## Cd3V2O8 (Cmce)
HSE06 results
calculated direct band gap: 4.51 eV
ρ: 5.40 g/cm3
signed distance to the hull of all other phases (positive above): 11 meV atom⁻¹

## Bi2Si3O9 (P6_3/m)
HSE06 results
calculated direct band gap: 5.27 eV
ρ: 5.45 g/cm3
signed distance to the hull of all other phases (positive above): 6 meV atom⁻¹

## In2MoO6 (P4_2/mnm)
r²SCANh results
calculated direct band gap: 2.18 eV
calculated band gap in the presence of spin-orbit coupling: 2.18 eV
ρ: 6.39 g/cm3

## LiAgCl4 (C2/c)
HSE06 results
calculated direct band gap: 1.73 eV

## half-Heusler NbRuSb (F-43m)
r²SCAN+rVV10 results
calculated direct band gap: 1.76 eV

## Ce(AsO4)F (Pnma)
HSE06 results
calculated direct band gap: 3.29 eV

## Na3AlAs2 (Ibam)
HSEsol results
calculated direct band gap: 1.74 eV
calculated band gap in the presence of spin-orbit coupling: 1.61 eV
ρ: 2.85 g/cm3
signed distance to the hull of all other phases (positive above): -40 meV atom⁻¹
experimental value: density = 2.8 g/cm³ (orthorhombic, calculated from lattice parameters, X-ray)

## alpha-cristobalite SiO2
HSE06 results
calculated direct band gap: 7.63 eV
experimental value: SiO2 (P42/mnm): optical gap = 8.75 eV (single crystal, 290 K, optical absorption threshold)

## BaTeS3 (Pnma)
HSE06 results
calculated direct band gap: 2.91 eV

## Cs2CaSe2 (Ibam)
HSE06 results
calculated direct band gap: 3.55 eV

## BaSn3S4 (P2_1/c)
HSE06 results
calculated direct band gap: 1.62 eV

## AgZn2GaO4 (I-42m)
HSE06 results
calculated direct band gap: 1.91 eV

## Au2O3 (Fdd2)
HSE06 results
calculated direct band gap: 2.82 eV

## Al2Ge2O7 (P21/c)
HSE06 results
calculated direct band gap: 5.46 eV
calculated band gap in the presence of spin-orbit coupling: 5.46 eV

## AlAsO3 (R-3)
HSE06 results
calculated direct band gap: 5.86 eV

## AgHg2AlSe4 (I-42m)
HSE06 results
calculated direct band gap: 0.95 eV
ρ: 6.54 g/cm3
signed distance to the hull of all other phases (positive above): 5 meV atom⁻¹